Relaxed structures from a DFT study of interstitial Mn in La2O3 (P-3m1)

They can include metastable forms and reference structures, such as a clean host or a free molecule. Learned potentials proposed many of the starting structures, and made any amorphous part.

A periodic cell (La24MnO36, charge -5), relaxed in r2SCAN with forces of up to 0.19 eV/Å left:
61
Lattice="7.8705 0 -6.1266 -3.9353 6.8161 -6.1266 3.9353 6.8161 6.1266" pbc="T T T"
O 5.879 5.546 -8.363
O 2.002 5.63 -8.325
O 3.88 8.881 -8.186
La 6.105 7.936 -8.029
La 3.932 4.494 -7.698
La 1.945 7.796 -7.43
O 5.739 3.352 -6.134
O 0.145 6.349 -6.143
O 3.853 6.441 -6.13
O 7.824 6.58 -6.112
O 5.61 10.555 -6.08
La 5.815 5.714 -4.755
La 7.907 9.053 -4.834
La 3.973 9.21 -4.748
La -0.087 9.644 -4.741
La 7.841 2.247 -4.555
La -1.783 5.403 -4.645
La 1.982 5.551 -4.58
La 5.903 12.52 -4.625
La 3.96 2.256 -4.519
O -2.072 7.72 -4.52
Mn 0.015 7.588 -4.441
O 2.061 7.923 -4.322
O 5.909 8.008 -4.181
O 7.874 11.289 -4.11
O 7.633 4.465 -4.01
O 3.939 11.399 -3.87
O 5.849 1.148 -3.803
O 0.156 4.248 -3.846
O 3.981 4.464 -3.816
O 3.935 9.022 -2.364
O 5.93 5.769 -2.299
O 7.841 9.081 -2.298
O 9.57 5.845 -2.213
O 2.112 5.714 -2.094
O 0.022 2.187 -2.012
O 1.957 12.512 -1.952
O 3.975 2.286 -1.801
La 1.862 8.001 -1.831
La 7.853 4.431 -1.597
La 5.912 7.973 -1.596
La -0.223 11.531 -1.56
La 0.07 4.556 -1.52
La 4.069 4.651 -1.459
La 9.782 8.019 -1.501
La 3.94 11.267 -1.487
La 1.977 1.12 -1.22
O 0.015 9.25 -1.108
O 11.442 6.759 -0.102
O 4.311 6.906 -0.052
O 1.801 3.582 0.015
O 6.049 3.742 0.027
O 5.956 10.077 -0.022
O 7.828 6.995 0.12
O 2.406 10.139 0.105
La 1.751 5.629 1.54
La 3.986 8.899 1.526
La 6.01 5.81 1.59
O 1.94 7.951 2.111
O 3.931 5.106 2.229
O 6.019 7.997 2.431

A periodic cell (La24MnO36, charge -5, atomic moments summing to 2.6 μB), relaxed in r2SCAN with forces of up to 0.12 eV/Å left:
61
Lattice="7.8705 0 -6.1266 -3.9353 6.8161 -6.1266 3.9353 6.8161 6.1266" pbc="T T T"
O 5.895 5.559 -8.363
O 2.059 5.573 -8.314
O 3.931 8.9 -8.243
La 6.058 7.904 -7.944
La 3.955 4.469 -7.667
La 1.909 7.766 -7.552
O 5.818 3.332 -6.125
O 0.117 6.36 -6.148
O 3.902 6.481 -6.137
O 7.791 6.517 -6.098
O 5.568 10.52 -6.068
La 7.863 9.059 -4.768
La 0.035 9.732 -4.812
La -1.829 5.409 -4.657
La 5.837 5.684 -4.728
La 3.923 9.169 -4.722
La 7.868 2.233 -4.618
La 1.988 5.504 -4.625
La 5.866 12.512 -4.606
La 3.974 2.194 -4.475
Mn 0.002 7.6 -4.531
O -1.983 7.766 -4.399
O 1.964 7.865 -4.336
O 5.894 7.983 -4.149
O 7.871 11.285 -4.078
O 7.702 4.435 -3.972
O 5.967 1.179 -3.854
O 0.113 4.281 -3.866
O 3.981 4.462 -3.856
O 3.95 11.329 -3.904
O 5.942 5.767 -2.293
O 3.941 8.982 -2.335
O 2.064 5.744 -2.163
O 9.61 5.778 -2.198
O 7.866 9.06 -2.243
O 0.026 2.196 -2.004
O 1.887 12.549 -1.941
O 4.003 2.389 -1.847
La 1.827 8.081 -1.823
La 7.83 4.434 -1.553
La 5.912 7.977 -1.561
La 3.887 11.3 -1.554
La 0.075 4.542 -1.531
La 4.031 4.721 -1.486
La 9.815 7.976 -1.484
La -0.164 11.477 -1.546
La 2.049 1.136 -1.327
O -0.073 9.172 -0.985
O 11.493 6.763 -0.057
O 4.283 6.913 -0.054
O 1.862 3.634 0.022
O 6.039 3.738 0.027
O 5.953 10.089 -0.009
O 7.841 6.97 0.114
O 2.335 10.186 0.085
La 1.747 5.677 1.535
La 3.955 8.93 1.486
La 6.04 5.824 1.66
O 1.926 7.954 2.12
O 3.883 5.119 2.226
O 5.923 8.072 2.389

A periodic cell (La24MnO36, charge -4, atomic moments summing to 0.5 μB), relaxed in r2SCAN with forces of up to 0.19 eV/Å left:
61
Lattice="7.8705 0 -6.1266 -3.9353 6.8161 -6.1266 3.9353 6.8161 6.1266" pbc="T T T"
O 2.005 5.629 -8.326
O 5.889 5.561 -8.341
O 3.913 8.915 -8.25
La 6.11 7.93 -8.03
La 3.936 4.499 -7.695
La 1.963 7.808 -7.47
O 0.138 6.368 -6.153
O 5.763 3.331 -6.125
O 3.857 6.496 -6.131
O 7.849 6.582 -6.111
O 5.588 10.561 -6.076
La 5.836 5.71 -4.759
La 7.908 9.061 -4.815
La -0.057 9.652 -4.821
La 3.977 9.191 -4.73
La 7.802 2.228 -4.592
La -1.779 5.413 -4.638
La 1.982 5.573 -4.593
La 5.882 12.509 -4.614
La 3.945 2.256 -4.536
Mn 0.007 7.61 -4.459
O -2.08 7.742 -4.467
O 2.047 7.934 -4.243
O 5.913 8 -4.169
O 7.875 11.303 -4.107
O 7.691 4.457 -4.009
O 3.906 11.39 -3.862
O 5.839 1.145 -3.809
O 0.159 4.266 -3.85
O 3.986 4.473 -3.85
O 5.935 5.766 -2.313
O 3.929 9.02 -2.344
O 7.842 9.085 -2.283
O 9.595 5.798 -2.229
O 2.101 5.721 -2.109
O 0.02 2.179 -2.021
O 1.939 12.492 -1.94
O 3.977 2.287 -1.812
La 1.855 8.002 -1.808
La 7.826 4.449 -1.582
La 5.907 7.972 -1.591
La 0.079 4.542 -1.525
La 4.057 4.657 -1.498
La 9.778 8.002 -1.513
La 3.943 11.268 -1.479
La -0.207 11.546 -1.513
La 1.987 1.117 -1.237
O 0 9.263 -1.084
O 11.433 6.772 -0.091
O 1.81 3.578 0.008
O 6.046 3.71 0.012
O 4.287 6.877 -0.031
O 5.956 10.072 -0.019
O 7.811 6.973 0.11
O 2.399 10.147 0.123
La 1.772 5.66 1.519
La 3.988 8.917 1.528
La 5.992 5.809 1.592
O 1.943 7.94 2.111
O 3.928 5.021 2.272
O 6.018 7.982 2.432

A periodic cell (La24MnO36, charge -4, atomic moments summing to 2.1 μB), relaxed in r2SCAN:
61
Lattice="7.8705 0 -6.1266 -3.9353 6.8161 -6.1266 3.9353 6.8161 6.1266" pbc="T T T"
O 5.887 5.556 -8.355
O 2.004 5.629 -8.318
O 3.92 8.905 -8.259
La 6.061 7.91 -7.934
La 3.929 4.492 -7.688
La 1.962 7.807 -7.495
O 0.125 6.395 -6.163
O 3.889 6.512 -6.159
O 5.8 3.321 -6.118
O 7.791 6.536 -6.101
O 5.563 10.51 -6.053
La 7.866 9.051 -4.772
La 0.008 9.718 -4.774
La 5.835 5.696 -4.736
La 3.924 9.204 -4.691
La 7.835 2.222 -4.588
La -1.821 5.407 -4.645
La 1.985 5.517 -4.61
La 5.906 12.501 -4.64
La 3.971 2.243 -4.544
Mn 0 7.597 -4.515
O -1.996 7.765 -4.379
O 1.973 7.869 -4.32
O 5.887 7.985 -4.145
O 7.872 11.292 -4.08
O 7.697 4.436 -3.983
O 0.123 4.277 -3.87
O 3.979 4.469 -3.858
O 3.957 11.428 -3.88
O 5.873 1.135 -3.825
O 5.937 5.748 -2.293
O 3.952 8.997 -2.327
O 9.625 5.777 -2.199
O 7.859 9.071 -2.247
O 0.023 2.194 -2.052
O 2.075 5.725 -2.142
O 1.953 12.588 -1.956
O 3.991 2.303 -1.88
La 1.836 8.069 -1.805
La 7.843 4.445 -1.563
La 5.913 7.96 -1.574
La -0.128 11.486 -1.558
La 0.068 4.549 -1.534
La 4.034 4.675 -1.5
La 9.807 7.982 -1.509
La 3.893 11.271 -1.521
La 1.993 1.167 -1.291
O -0.062 9.192 -0.993
O 11.522 6.8 -0.063
O 4.28 6.893 -0.053
O 1.835 3.579 0.014
O 6.037 3.688 0.014
O 5.962 10.088 -0.001
O 7.84 6.956 0.11
O 2.357 10.169 0.095
La 1.745 5.674 1.524
La 3.979 8.915 1.506
La 5.999 5.798 1.612
O 1.932 7.946 2.111
O 3.879 5.122 2.231
O 6.013 8.005 2.398

A periodic cell (La24MnO36, charge +5, atomic moments summing to 3.7 μB), relaxed in r2SCAN:
61
Lattice="7.8705 0 -6.1266 -3.9353 6.8161 -6.1266 3.9353 6.8161 6.1266" pbc="T T T"
O 3.91 9.196 -8.397
O 1.888 5.615 -8.194
O 6.017 5.644 -8.213
La 3.954 4.528 -7.746
La 1.98 7.972 -7.738
La 5.826 8.011 -7.731
O 3.927 6.951 -6.46
O 2.07 3.344 -6.071
O -0.021 6.906 -6.056
O 2.042 10.036 -6.071
O 5.755 3.366 -6.042
O 5.931 10.006 -6.002
La 1.81 5.605 -5.181
La 6.069 5.602 -5.186
La 3.949 9.159 -4.759
La 7.835 2.293 -4.661
La -1.991 5.675 -4.622
La 7.851 9.096 -4.598
La 5.865 12.502 -4.622
La 3.922 2.451 -4.471
La 0.129 8.877 -4.453
O 3.934 5.016 -4.141
O 5.825 1.124 -3.994
O 0.095 4.612 -4.016
O -1.962 7.965 -3.989
O 7.848 11.38 -3.968
O 7.7 4.643 -3.923
O 2.441 7.488 -3.85
O 3.904 11.344 -3.925
O 5.35 7.434 -3.844
Mn 3.903 6.456 -3.072
O 0.099 9.015 -2.173
O 7.765 9.05 -2.249
O -0.04 2.331 -2.106
O 3.912 2.408 -2.096
O 9.754 5.602 -2.066
O 3.919 8.942 -2.073
O 1.908 12.463 -2.101
O 2.49 5.721 -2.044
O 5.307 5.769 -1.993
La 0.236 4.602 -1.677
La 7.67 4.622 -1.574
La 3.846 11.25 -1.595
La 9.792 7.956 -1.451
La -0.048 11.319 -1.486
La 1.934 1.136 -1.433
La 5.957 8.036 -1.252
La 1.947 7.994 -1.213
La 3.899 4.29 -0.796
O 7.712 6.737 -0.067
O 1.802 3.437 -0.012
O 0.13 6.804 0.044
O 11.758 6.815 0.02
O 1.86 10.153 0.089
O 3.906 6.926 0.321
La 5.897 5.765 1.636
La 3.913 9.063 1.632
La 1.913 5.681 1.669
O 3.923 4.414 2.059
O 1.935 7.943 2.278
O 5.946 7.997 2.284

A periodic cell (La24MnO36, charge +2, atomic moments summing to 4.6 μB), relaxed in r2SCAN with forces of up to 0.12 eV/Å left:
61
Lattice="7.8705 0 -6.1266 -3.9353 6.8161 -6.1266 3.9353 6.8161 6.1266" pbc="T T T"
O 6.023 5.587 -8.321
O 3.952 9.144 -8.317
O 1.972 5.758 -8.109
La 3.967 4.471 -7.759
La 1.912 8.124 -7.752
La 5.904 7.927 -7.617
O -0.052 7.016 -6.158
O 5.712 3.401 -6.145
O 4.083 6.862 -6.095
O 7.737 6.925 -6.098
O 5.859 10.27 -6.113
La 2.006 5.936 -5.251
La 3.924 2.288 -4.696
La 7.884 9.067 -4.682
La 7.945 2.209 -4.57
La -1.844 5.637 -4.593
La -0.036 9.079 -4.588
La 3.963 9.133 -4.62
La 5.906 12.526 -4.625
La 5.7 5.732 -4.486
O 0.261 4.564 -4.44
O 7.777 4.581 -4.15
O 5.891 1.159 -3.961
O 1.998 7.876 -4.009
O 7.894 11.416 -4.045
O 3.5 4.59 -3.872
O -1.968 7.856 -3.895
O 5.884 7.966 -3.927
O 3.98 11.397 -3.913
Mn 1.643 3.96 -3.099
O 0.232 2.676 -2.299
O 7.938 9.059 -2.303
O 3.89 2.385 -2.213
O 5.851 5.654 -2.167
O 9.844 5.682 -2.194
O 0.004 9.09 -2.164
O 3.903 9.063 -2.162
O 1.987 12.487 -2.126
O 1.781 5.504 -1.838
La 1.93 7.874 -1.593
La 1.971 1.137 -1.487
La 7.886 4.581 -1.52
La 5.965 7.994 -1.53
La 9.891 7.976 -1.547
La 0.012 11.35 -1.49
La 3.921 11.302 -1.522
La 3.984 4.587 -1.295
La -0.21 4.636 -0.888
O 6.082 10.086 -0.216
O -0.026 0.177 -0.112
O 7.962 6.848 -0.066
O 5.921 3.469 -0.032
O 3.93 6.785 0.021
O 1.955 10.131 -0.019
O 2.026 3.285 0.194
La 3.878 8.988 1.298
La 2.004 5.665 1.56
La 5.929 5.7 1.561
O 5.888 7.962 2.126
O 3.972 4.57 2.193
O 2.041 7.941 2.178

A periodic cell (La24MnO36, charge +2, atomic moments summing to 4.7 μB), relaxed in r2SCAN with forces of up to 0.25 eV/Å left:
61
Lattice="7.8705 0 -6.1266 -3.9353 6.8161 -6.1266 3.9353 6.8161 6.1266" pbc="T T T"
O 5.907 5.77 -8.388
O 1.971 5.804 -8.278
O 3.661 9.033 -8.144
La 3.988 4.573 -7.696
La 5.797 8.009 -7.681
La 1.974 7.744 -7.022
O 5.882 3.606 -6.361
O -0.086 6.752 -6.162
O 5.841 10.211 -6.166
O 1.937 3.404 -6.087
O -3.786 6.741 -6.139
O 4.029 6.704 -6.126
O 7.912 6.724 -6.049
O 1.922 10.311 -5.946
La 8.117 2.198 -5.102
La 3.793 2.221 -4.934
La -1.953 5.685 -4.658
La 5.916 5.692 -4.684
La 3.98 9.148 -4.562
La 7.874 9.079 -4.62
La 5.928 12.6 -4.554
La 2.034 5.511 -4.501
La 0.012 9.144 -4.506
O 5.985 1.361 -4.434
O 1.991 7.87 -4.121
O 5.91 7.941 -3.96
O -2.001 8.02 -3.956
O 7.845 11.353 -3.992
O 7.735 4.282 -3.924
O 4.029 4.387 -3.943
O 0.002 4.496 -3.937
O 4.006 11.392 -3.928
Mn 6.049 2.872 -3.115
O 4.317 2.217 -2.232
O 2.002 5.647 -2.17
O 5.912 5.608 -2.174
O 3.913 9.062 -2.182
O 1.997 12.473 -2.186
O 9.798 5.695 -2.138
O 0.004 9.057 -2.112
O 7.845 9.061 -2.12
O 0.083 2.24 -2.027
La 2.159 1.095 -1.629
La 5.868 7.87 -1.566
La -0.073 4.595 -1.548
La 1.97 7.918 -1.495
La 9.843 7.979 -1.515
La 3.954 11.341 -1.498
La 0.007 11.38 -1.456
La 3.933 4.537 -1.419
La 7.922 4.581 -1.371
O 2.149 3.382 0.005
O 3.888 6.772 -0.002
O 7.794 6.768 -0.007
O 1.999 10.173 0.028
La 5.887 5.63 1.526
La 3.903 9.06 1.526
La 1.91 5.656 1.568
O 1.962 7.943 2.218
O 5.934 7.966 2.153
O 3.886 4.568 2.266

A periodic cell (La24MnO36, charge +1, atomic moments summing to 3.7 μB), relaxed in r2SCAN with forces of up to 0.13 eV/Å left:
61
Lattice="7.8705 0 -6.1266 -3.9353 6.8161 -6.1266 3.9353 6.8161 6.1266" pbc="T T T"
O 2.023 5.643 -8.354
O 3.937 9.12 -8.299
O 6.043 5.743 -7.792
La 3.994 4.583 -7.683
La 1.952 7.929 -7.653
La 5.817 8.116 -7.41
O 0.041 6.843 -6.281
O 5.901 10.298 -6.205
O 5.981 3.24 -6.13
O 1.897 3.479 -6.122
O 3.814 6.903 -6.138
La -2.151 5.561 -5.264
La 3.989 2.276 -4.684
La 2.008 5.661 -4.664
La 5.956 5.707 -4.698
La -0.027 9.097 -4.689
La 5.911 12.485 -4.654
La 7.892 2.185 -4.575
La 3.849 9.086 -4.61
La 7.933 9.081 -4.591
O 7.888 4.521 -4.084
O 3.992 4.568 -4.058
O 5.882 7.984 -4.063
O 5.905 1.101 -3.955
O 1.91 7.935 -3.971
O 3.926 11.369 -3.979
O 7.984 11.423 -3.978
O -0.094 4.662 -3.903
O -1.943 7.773 -3.895
Mn -0.765 6.361 -3.209
O 3.966 2.318 -2.261
O 5.926 5.723 -2.266
O 9.806 5.693 -2.255
O 0.059 2.282 -2.207
O -0.082 9.077 -2.217
O 3.912 9.066 -2.211
O 7.85 9.126 -2.154
O 1.99 5.605 -2.148
O 1.946 12.468 -2.089
La -0.095 11.317 -1.652
La 2.044 1.171 -1.625
La 3.996 4.563 -1.571
La 7.858 4.595 -1.562
La 5.883 7.962 -1.551
La 4.009 11.343 -1.596
La 1.91 7.926 -1.531
La 9.861 7.966 -1.504
La 0.126 4.373 -1.287
O 1.999 3.259 -0.03
O 5.869 3.44 -0.016
O 3.98 6.824 -0.018
O 7.873 6.783 -0.04
O 11.694 6.824 -0.029
O 1.956 10.108 -0.023
O 0.183 6.959 0.169
La 5.899 5.694 1.468
La 1.981 5.775 1.477
La 3.949 9.152 1.495
O 3.933 4.535 2.112
O 5.933 7.962 2.111
O 2.032 8.004 2.221

A periodic cell (La24MnO36, charge +1), relaxed in r2SCAN:
61
Lattice="7.8705 0 -6.1266 -3.9353 6.8161 -6.1266 3.9353 6.8161 6.1266" pbc="T T T"
O 2.017 5.661 -8.36
O 6.095 5.789 -8.341
O 3.953 9.057 -8.336
La 4.035 4.585 -7.714
La 1.922 7.948 -7.721
La 5.846 7.976 -7.501
O -0.003 6.814 -6.42
O 5.867 3.453 -6.187
O 3.932 6.804 -6.154
O 5.947 10.218 -6.183
O 1.969 10.184 -6.133
O 7.868 6.807 -5.886
La -2.023 5.647 -4.806
La 2.015 5.645 -4.802
La -0.005 9.139 -4.803
La 3.933 2.282 -4.675
La 5.908 12.477 -4.675
La 7.955 2.199 -4.593
La 5.935 5.672 -4.587
La 3.829 9.035 -4.593
La 7.848 9.05 -4.587
O 5.909 1.139 -4.023
O 3.907 4.565 -3.964
O -0.004 4.763 -3.968
O -1.78 7.834 -3.963
O 1.772 7.836 -3.969
O 5.839 7.962 -3.955
O 3.927 11.335 -4.026
O 7.901 11.363 -3.97
O 7.879 4.478 -3.948
Mn -0.006 6.811 -3.09
O 0.003 2.304 -2.212
O 3.916 2.319 -2.237
O 5.886 5.667 -2.163
O 9.845 5.669 -2.155
O 1.767 5.788 -2.218
O -0.006 8.857 -2.21
O 3.897 9.074 -2.213
O 7.863 9.101 -2.161
O 1.917 12.451 -2.227
La 1.982 1.099 -1.595
La 3.844 4.601 -1.582
La -0.021 11.244 -1.582
La 3.95 11.39 -1.597
La 7.855 4.523 -1.506
La 9.849 7.949 -1.507
La 5.892 7.96 -1.51
La -0.004 4.483 -1.372
La 2.015 7.972 -1.379
O 3.901 6.754 -0.062
O 0.021 0.041 0.01
O 1.963 3.396 -0.025
O 7.861 6.813 -0.03
O 1.963 10.215 -0.021
O 5.85 10.224 0.003
La 1.942 5.707 1.544
La 5.876 5.673 1.454
La 3.942 9.198 1.533
O 5.88 7.953 2.103
O 3.917 4.501 2.165
O 2.006 7.987 2.178

A periodic cell (La24MnO36, charge +1, atomic moments summing to 2 μB), relaxed in r2SCAN with forces of up to 0.33 eV/Å left:
61
Lattice="7.8705 0 -6.1266 -3.9353 6.8161 -6.1266 3.9353 6.8161 6.1266" pbc="T T T"
O 1.973 5.711 -8.269
O 6.054 5.745 -8.271
O 3.979 9.1 -8.322
La 4.021 4.609 -7.716
La 2.069 7.988 -7.653
La 5.913 7.994 -7.559
O 5.91 3.421 -6.158
O 3.995 6.803 -6.189
O 5.887 10.269 -6.229
O 1.925 3.44 -6.103
O -0.07 6.722 -5.734
La -2.329 5.491 -5.367
La 0.053 9.037 -4.666
La 7.913 2.242 -4.608
La 3.96 2.284 -4.627
La 2.028 5.679 -4.601
La 5.917 5.669 -4.616
La 3.97 9.131 -4.624
La 7.891 9.055 -4.603
La 5.846 12.554 -4.613
O 7.885 4.531 -4.026
O 2.077 7.979 -4.01
O 5.912 7.952 -3.994
O 7.828 11.376 -4.017
O 5.919 1.175 -3.933
O 3.982 4.516 -3.931
O -0.027 4.606 -3.893
O -1.945 7.815 -3.939
O 3.918 11.392 -3.929
Mn -0.819 6.303 -3.739
O 9.785 5.717 -2.265
O 0.017 2.288 -2.195
O 5.92 5.702 -2.184
O -0.005 9.096 -2.247
O 3.967 9.103 -2.186
O 7.856 9.137 -2.168
O 3.978 2.233 -2.115
O 2.054 5.639 -2.109
O 1.931 12.48 -1.995
La -0.162 11.306 -1.706
La 1.963 1.22 -1.563
La 1.962 7.944 -1.573
La 4.003 4.528 -1.494
La 7.865 4.558 -1.541
La 5.91 7.964 -1.516
La 9.833 7.993 -1.526
La 4.013 11.312 -1.536
La 0.069 4.508 -1.421
O 1.95 3.297 -0.029
O 5.967 3.412 -0.042
O 7.87 6.82 0.034
O 0.073 6.881 0.043
O 4.013 6.867 0.037
O 11.619 6.892 -0.038
O 1.973 10.059 -0.023
La 1.955 5.748 1.455
La 5.899 5.721 1.519
La 3.939 9.117 1.497
O 3.925 4.548 2.075
O 1.989 7.977 2.183
O 5.928 7.966 2.189

A periodic cell (La24MnO36, atomic moments summing to 2.9 μB), relaxed in r2SCAN with forces of up to 0.28 eV/Å left:
61
Lattice="7.8705 0 -6.1266 -3.9353 6.8161 -6.1266 3.9353 6.8161 6.1266" pbc="T T T"
O 1.995 5.651 -8.312
O 5.944 5.722 -8.329
O 3.971 9.098 -8.283
La 4.014 4.635 -7.636
La 2.034 7.904 -7.638
La 5.934 7.967 -7.631
O 5.925 10.236 -6.169
O 5.992 3.471 -6.113
O 0.012 6.736 -6.097
O 3.998 6.779 -6.121
O 1.988 10.002 -6.14
La 3.957 2.125 -4.668
La 7.97 9.126 -4.663
La 7.894 2.297 -4.601
La 1.965 5.633 -4.62
La -1.926 5.687 -4.636
La 5.873 5.668 -4.584
La 0.027 9.057 -4.623
La 3.952 9.052 -4.634
La 5.941 12.479 -4.638
O 5.987 1.117 -3.987
O 3.919 4.402 -4.011
O 0.005 4.531 -3.965
O 1.989 7.896 -3.988
O -1.958 7.959 -3.972
O 5.988 7.992 -4.007
O 3.971 11.336 -4.002
O 7.905 11.397 -3.992
O 7.809 4.55 -3.888
O 3.95 1.978 -2.261
O 0.037 2.267 -2.157
O 1.965 5.601 -2.204
O -0.004 9.079 -2.196
O 3.957 9.108 -2.213
O 8.057 9.239 -2.199
O 1.978 12.401 -2.151
O 9.807 5.643 -2.137
O 5.813 5.696 -2.12
La 3.73 4.13 -1.634
La 1.937 7.934 -1.579
La 6.117 8.293 -1.643
La 1.912 1.018 -1.516
La -0.024 4.54 -1.5
La 7.842 4.54 -1.476
La 9.899 7.931 -1.471
La -0.04 11.331 -1.516
La 3.971 11.344 -1.509
Mn 4.637 6.375 -0.809
O 1.987 3.298 -0.064
O 5.935 10.23 -0.103
O 0.014 6.787 -0.015
O 8.041 6.886 -0.004
O 1.956 10.17 0.036
O 3.369 7.097 0.237
La 5.935 5.589 1.569
La 1.915 5.703 1.574
La 3.897 9.068 1.557
O 3.914 4.523 2.178
O 5.873 7.872 2.156
O 1.927 7.941 2.304
O 3.976 6.788 6.056

A periodic cell (La24MnO36, atomic moments summing to 2.9 μB), relaxed in r2SCAN:
61
Lattice="7.8705 0 -6.1266 -3.9353 6.8161 -6.1266 3.9353 6.8161 6.1266" pbc="T T T"
O 5.956 5.617 -8.274
O 3.996 9.118 -8.327
O 2.051 5.682 -8.198
La 4.05 4.476 -7.736
La 2.006 8.033 -7.691
La 5.996 7.928 -7.649
O -0.039 6.838 -6.268
O 5.919 3.325 -6.212
O 4.086 6.928 -6.126
O 1.985 10.123 -6.109
O 5.907 10.302 -6.105
O 7.666 6.973 -5.968
La 2.227 5.574 -5.24
La 7.942 2.225 -4.617
La 4.005 2.255 -4.646
La -1.833 5.675 -4.598
La 5.945 5.77 -4.593
La 0.034 9.081 -4.604
La 3.927 9.092 -4.603
La 7.84 9.078 -4.631
La 5.954 12.486 -4.626
O 7.91 4.545 -4.082
O 3.985 4.55 -4.007
O 3.964 11.393 -3.984
O 7.947 11.377 -3.987
O 5.954 1.117 -3.948
O -1.941 7.931 -3.946
O 5.878 8.009 -3.882
O 0.208 4.624 -3.784
O 1.993 7.866 -3.813
Mn 1.044 6.292 -3.262
O 9.84 5.682 -2.27
O 1.955 12.497 -2.254
O 0.021 2.254 -2.171
O 3.993 2.324 -2.216
O 3.943 9.146 -2.171
O 7.925 9.058 -2.239
O 5.937 5.662 -2.149
O 0.072 9.204 -2.092
La 3.929 4.562 -1.587
La 9.864 7.919 -1.557
La 3.91 11.421 -1.589
La 2.039 1.136 -1.503
La 7.93 4.545 -1.549
La 5.918 7.978 -1.486
La -0.001 11.446 -1.541
O 1.933 5.763 -1.432
La -0.05 4.413 -1.299
La 2.052 8.157 -1.287
O 1.994 3.199 0.017
O 7.961 6.822 -0.027
O 5.979 10.098 -0.013
O 2.158 10.348 0.013
O 4.143 6.991 0.062
La 1.998 5.707 1.387
La 5.914 5.714 1.453
La 4.06 9.129 1.556
O 2.021 7.973 2.034
O 3.932 4.566 2.074
O 5.996 7.958 2.194
O 3.929 6.792 6.088

A periodic cell (La24MnO36, charge -1, atomic moments summing to 2.1 μB), relaxed in r2SCAN with forces of up to 0.23 eV/Å left:
61
Lattice="7.8705 0 -6.1266 -3.9353 6.8161 -6.1266 3.9353 6.8161 6.1266" pbc="T T T"
O 1.94 5.643 -8.269
O 5.815 5.641 -8.28
O 3.908 9.031 -8.262
La 3.896 4.501 -7.637
La 1.952 7.917 -7.593
La 5.86 7.909 -7.598
O 5.84 3.346 -6.111
O 1.982 3.458 -6.058
O 7.615 6.712 -6.15
O -0.008 6.845 -6.141
O 3.894 6.785 -6.086
O 5.845 10.185 -6.056
La 7.817 2.168 -4.606
La 3.998 2.261 -4.607
La -2.039 5.668 -4.603
La 2.015 5.726 -4.586
La 5.87 5.667 -4.629
La -0.019 9.021 -4.584
La 3.954 9.108 -4.593
La 7.848 9.074 -4.634
La 5.854 12.46 -4.612
O 1.976 7.974 -3.969
O 5.904 7.954 -3.962
O 7.809 11.326 -3.954
O 5.89 1.07 -3.906
O 7.727 4.392 -3.914
O 3.916 4.527 -3.942
O -0.022 4.746 -3.875
O -1.994 7.928 -3.928
O 3.904 11.364 -3.92
O 5.952 5.663 -2.26
O 1.985 5.686 -2.16
O 3.954 9.102 -2.18
O 7.912 9.068 -2.207
O 3.97 2.264 -2.127
O 0.023 2.356 -2.062
O 9.771 5.607 -2.076
O -0.04 9.045 -2.086
O 1.943 12.535 -2.113
La 9.865 7.92 -1.556
La 2.001 1.153 -1.476
La 3.975 4.536 -1.523
La 7.782 4.478 -1.452
La -0.03 4.646 -1.451
La 5.941 7.917 -1.545
La 1.954 7.98 -1.511
La 0.005 11.346 -1.465
La 3.892 11.362 -1.486
O 4.432 6.549 -0.23
O 5.933 3.405 -0.033
O 7.879 6.843 0.016
O 11.748 6.822 0.035
O 1.886 10.45 -0.011
O 1.987 3.342 0.11
Mn 3.113 7.281 0.79
La 5.859 5.714 1.605
La 1.867 5.318 1.67
La 4.173 9.353 1.666
O 1.944 7.951 2.117
O 6.014 8.008 2.247
O 3.975 4.396 2.251

A periodic cell (La24MnO36, charge -2, atomic moments summing to 1.2 μB), relaxed in r2SCAN with forces of up to 0.19 eV/Å left:
61
Lattice="7.8705 0 -6.1266 -3.9353 6.8161 -6.1266 3.9353 6.8161 6.1266" pbc="T T T"
O 1.932 5.686 -8.316
O 5.861 5.682 -8.281
O 3.905 9.019 -8.284
La 3.892 4.569 -7.638
La 1.931 7.918 -7.605
La 5.885 7.928 -7.616
O 3.922 6.752 -6.156
O 7.775 0.054 -6.119
O 5.849 3.382 -6.122
O 1.997 3.457 -6.075
O 7.77 6.581 -6.071
O -0.035 6.857 -6.137
O 5.643 10.259 -6.094
La 7.852 2.219 -4.605
La 3.93 2.271 -4.627
La 1.946 5.601 -4.615
La 5.884 5.645 -4.622
La -1.982 5.667 -4.599
La 3.931 9.107 -4.634
La 7.806 9.088 -4.616
La 5.863 12.481 -4.623
La -0.004 9.095 -4.544
O 1.973 7.898 -4.055
O 7.825 4.461 -3.952
O 5.882 7.908 -4.001
O 3.866 11.386 -4.001
O 5.875 1.114 -3.94
O 3.932 4.522 -3.933
O -1.971 7.965 -3.924
O 7.819 11.37 -3.915
O 0.031 4.597 -3.82
O -0.038 2.26 -2.155
O 3.942 2.271 -2.171
O 5.888 5.658 -2.16
O 9.622 5.757 -2.231
O 4.056 9.094 -2.231
O 1.951 12.641 -2.23
O 1.993 5.532 -2.138
O -0.044 9.064 -2.121
O 7.829 9.104 -2.138
La 2.124 7.791 -1.617
La 3.864 11.383 -1.583
La -0.134 11.584 -1.621
La 1.968 1.196 -1.501
La -0.033 4.53 -1.479
La 3.962 4.5 -1.471
La 7.821 4.476 -1.496
La 5.905 7.921 -1.52
La 9.791 7.998 -1.521
Mn 1.157 9.824 -0.748
O 3.996 6.858 -0.055
O 1.932 3.338 0.011
O 5.87 3.365 -0.037
O 7.827 6.848 0.044
O 2.536 10.562 0.271
La 1.84 5.704 1.481
La 5.873 5.748 1.503
La 3.916 9.114 1.527
O 3.864 4.605 2.02
O 1.932 7.962 2.182
O 5.909 8.008 2.163
